DFT results

cubic Na$_{2}$AuBr [#225]
functional: DFT (PBEsol)
remark: without LO-TO splitting
highest zone-center phonon frequency: 149 cm⁻¹

tetragonal K$_{2}$WOCl$_{5}$ [#107]
functional: r2SCAN meta-GGA
remark: without LO-TO splitting
highest zone-center phonon frequency: 969 cm⁻¹

zinc blende cadmium sulfide [#216], sheared by +3% between the [110] and [001] axes
functional: r2SCAN meta-GGA
remark: without LO-TO splitting
highest zone-center phonon frequency: 230 cm⁻¹
measured: CdS (F-43m): highest zone-centre phonon 246 cm⁻¹ (film, 4.1 nm, 100 K, in situ resonant Raman)

trigonal MgZnSe$_{2}$ [#156]
functional: PET-MAD-S 1.6 (machine-learned potential)
remark: without LO-TO splitting
highest zone-center phonon frequency: 294 cm⁻¹

trigonal LuAl$_{2}$Si$_{2}$ [#164], -0.8% equibiaxial strain in (0001)
functional: HSE06 hybrid DFT
remark: without LO-TO splitting
highest zone-center phonon frequency: 400 cm⁻¹

rhombohedral Ta$_{3}$Mo$_{3}$Pt$_{2}$ [#155]
functional: HSE06 hybrid DFT
remark: without LO-TO splitting
highest zone-center phonon frequency: 262 cm⁻¹

AgInBr4 [I-4], at 3 GPa
functional: PET-MAD-S 1.6 (machine-learned potential)
remark: without LO-TO splitting
highest zone-center phonon frequency: 236 cm⁻¹

hexagonal ZrPdIn [#194]
functional: r2SCAN meta-GGA
remark: without LO-TO splitting
highest zone-center phonon frequency: 237 cm⁻¹

In3Ga3As4P2 [P3m1]
functional: PET-MAD-S 1.6 (machine-learned potential)
remark: without LO-TO splitting
highest zone-center phonon frequency: 351 cm⁻¹

tetragonal Hf$_{3}$Te$_{2}$ [#139]
functional: HSE06+D3(BJ)
remark: without LO-TO splitting
highest zone-center phonon frequency: 180 cm⁻¹

In2Bi2Se5 [P-3m1], -4.5% biaxial strain in the (0001) plane
functional: SevenNet-0+D3(BJ) (machine-learned potential)
remark: without LO-TO splitting
highest zone-center phonon frequency: 173 cm⁻¹

trigonal Zn$_{3}$SSe$_{2}$ [#156]
functional: MACE-MPA-0 (machine-learned potential)
remark: without LO-TO splitting
highest zone-center phonon frequency: 297 cm⁻¹

monoclinic I$_{2}$Br [#5], +1% [010] uniaxial strain
functional: r²SCAN+D3(BJ)
remark: without LO-TO splitting
highest zone-center phonon frequency: 167 cm⁻¹

L12 MnNi$_{3}$ [#221], +2% [110] uniaxial strain
functional: PET-OMat-S (machine-learned potential)
remark: without LO-TO splitting
highest zone-center phonon frequency: 285 cm⁻¹

BaMg2O3 [Immm]
functional: r2SCAN meta-GGA
remark: without LO-TO splitting
highest zone-center phonon frequency: 526 cm⁻¹

orthorhombic K$_{2}$PdSe$_{2}$ [#36], in the unit cell of K$_{2}$PdS$_{2}$
functional: r2SCAN meta-GGA
remark: without LO-TO splitting
highest zone-center phonon frequency: 257 cm⁻¹

Pt [P63/mmc]
functional: EAM (force field)
remark: without LO-TO splitting
highest zone-center phonon frequency: 154 cm⁻¹

rhombohedral Au$_{2}$InSn [#160]
functional: DFT (PBEsol)
remark: without LO-TO splitting
highest zone-center phonon frequency: 140 cm⁻¹

Mg2LaHgP3 [P63/mmc], -1.2% uniaxial strain along [11-20]
functional: CHGNet 0.3.0 (machine-learned potential)
remark: without LO-TO splitting
highest zone-center phonon frequency: 307 cm⁻¹

TaW2Mo [Immm], at 8 GPa
functional: DFT (PBEsol)
remark: without LO-TO splitting
highest zone-center phonon frequency: 264 cm⁻¹

orthorhombic ZnGa$_{2}$O$_{4}$ (zinc gallate) [#63]
functional: HISS
remark: without LO-TO splitting
highest zone-center phonon frequency: 709 cm⁻¹
measured: ZnGa2O4 (Fd-3m): highest zone-centre phonon 714 cm⁻¹ (Raman)

tetragonal MgHgGe$_{2}$As$_{4}$ [#82], -1.2% [001] uniaxial strain
functional: DFT (PBEsol)
remark: without LO-TO splitting
highest zone-center phonon frequency: 292 cm⁻¹

chalcopyrite zinc tin arsenide
functional: DFT (PBEsol)
remark: without LO-TO splitting
highest zone-center phonon frequency: 239 cm⁻¹

CoNi3Cu2Sn2 [Fmmm], at 6 GPa
functional: HSE06 hybrid DFT
remark: without LO-TO splitting
highest zone-center phonon frequency: 280 cm⁻¹